Q: What does WC give for CuNi7 [Fm-3m, No. 225]?
A: The theoretical Eg is 0.00 eV.

Task: estimate the r2SCAN meta-GGA result for hexagonal boron nitride ([0001] axis strained by +1.5%, remaining dimensions unchanged).
Answer: theoretical smallest valence-to-conduction band gap at the same k-point 4.274 eV
Measurements on BN (hexagonal (layered), P63/mmc) find a smallest direct gap of 6.42 eV (film, 300 K, photocurrent excitation spectroscopy).

Q: What does DFT-LDA give for SrCa2F6 [I4/mmm, No. 139]?
A: The enthalpy of formation is -4.50 eV/atom.

Task: estimate the PET-OMat-S (machine-learned potential) result for Fe2Pt3Ni3 [Pmm2, No. 25].
Answer: enthalpy of formation -0.17 eV/atom